Simulation summary

In2AgZn in Pm, No. 6 by PBEsol => mean In-site bond distance (CN = 13) 3.216 Å
SrMoO4 in Cmcm, No. 63 by r2SCAN => formation energy from the elements -2.75 eV per atom; vs measured: SrMoO4 (I41/a): formation enthalpy = -1561.1 kJ/mol (298 K)
CaRhP in P-6m2, No. 187 by MS2 => mean Fermi velocity ⟨v_F⟩ 4.830 10⁵ m/s
ilmenite-type MnNiO3 in R-3, -2% biaxial strain in the (0001) plane by ωB97X => calculated band gap 8.36 eV; vs measured: MnNiO3 (rhombohedral, R-3): band gap = 2.2 eV (nanostructure, UV-visible absorption)
BaAgAuF6 in C2, No. 5 by PBEsol => directionally averaged hole effective mass (harmonic mean) 1.571 mₑ, G_H 9.84 GPa, E_VRH 27.13 GPa, VRH Poisson's ratio 0.378, polycrystalline P-wave velocity 2.890 km/s
CaLaPd2As2 in P-3m1, No. 164 by PET-OMat-S (machine-learned potential) => formation energy from the elements -1.12 eV per atom
Zr2Pt in Immm, No. 71 by PBEsol => density of electronic states g(E) within roughly 0.4 eV on either side of the Fermi level 0.620 states/eV per atom, G_H 61.01 GPa, E_VRH 161.3 GPa, highest Gamma-point phonon wavenumber of the calculated cell 234.2 cm^-1, VRH Poisson's ratio 0.322, polycrystalline P-wave velocity 4.636 km/s
ZnHgSn2As4 in I-4 by r2SCAN => highest Gamma-point phonon wavenumber of the calculated cell 231.8 cm^-1, energy relative to the composition-weighted average of HgSnAs2 and ZnSnAs2 in their I-42d forms 5.927 meV/atom